First-principles data

compound	space group	system	functional	result	observed
geikielite (MgTiO3)	R-3	-2% uniaxial strain along [11-20]	rigid-ion Morse (force field)	volume 10.5 Å³/atom	unstrained MgTiO3 (R-3): volume 10.25 Å³/atom (diffraction)
CrWN<sub>2</sub>	P-6m2	-1% biaxial strain in the (0001) plane	LDA	calculated band gap 0.00 eV	-